Simulation summary

Calculations on InGa3Se3S (P3m1) with r2SCAN+rVV10 yield an atomic volume of 24.9 Å³/atom.

Calculations on trigonal Cr2Te3 (P-31c) with CHGNet 0.3.0 (machine-learned potential) yield an atomic volume of 25.8 Å³/atom. Experiment gives it a volume of 24.27 Å³/atom (diffraction).

With PBE+D4, we obtain for rhombohedral AlGa2InAs4 (R3m) an atomic volume of 24.4 Å³/atom.

Calculations on orthorhombic Ga2InN2Sb (Imm2) (biaxial ε_∥ = +2%, (001) plane) with PBEsol yield an atomic volume of 17.4 Å³/atom.

With PET-MAD-S 1.6 (machine-learned potential), we obtain for trigonal AlGaBN3 (P3m1) (at 6 GPa) an atomic volume of 9.0 Å³/atom.

Calculations on Ta2O5 (Cmmm) with PBE yield an atomic volume of 14.1 Å³/atom. In the lab, Ta2O5 (Pmmm) shows a volume of 12.73 Å³/atom (diffraction).

Calculations on orthorhombic NiPtGeSi (Pmc21) (+2% uniaxial strain parallel to [001]) with PBEsol yield an atomic volume of 14.1 Å³/atom.

Calculations on cubic Bi3Au (Pm-3m) with PBE yield an atomic volume of 28.6 Å³/atom.

Calculations on Ga2NP (Cm) (+1.5% uniaxial strain along [001]) with PBE+D3(BJ) yield an atomic volume of 15.8 Å³/atom.

Calculations on zincblende InP (F-43m) (-0.75% uniaxial strain parallel to [110]) with Vashishta (force field) yield an atomic volume of 25.2 Å³/atom. As measured, unstrained InP (F-43m) has a volume of 25.27 Å³/atom (diffraction).

With PET-MAD-S 1.6 (machine-learned potential), we obtain for Ruddlesden-Popper Ba2PbO4 (I4/mmm) an atomic volume of 17.9 Å³/atom. Measurements on it find a volume of 17.53 Å³/atom (diffraction).

With PBEsol, we obtain for monoclinic ordered Ge0.5Si2.5N4 (Pm) an atomic volume of 10.8 Å³/atom.

Calculations on tetragonal GaSc2YN4 (I-4m2) with PET-OMAD-S (machine-learned potential) yield an atomic volume of 11.7 Å³/atom.

Calculations on hcp Cu (biaxial ε_∥ = -0.8%, (0001) plane) with SevenNet-0 (machine-learned potential) yield an atomic volume of 11.7 Å³/atom. Measurements on unstrained Cu (Fm-3m) find a volume of 11.81 Å³/atom (diffraction).

Calculations on zincblende TiC with r2SCAN yield an atomic volume of 13.1 Å³/atom. In experiments on TiC (Fm-3m), the volume is 10.13 Å³/atom (diffraction).

Calculations on chalcopyrite BeGeP2 (+3% uniaxial strain parallel to [001]) with PBEsol yield an atomic volume of 17.6 Å³/atom.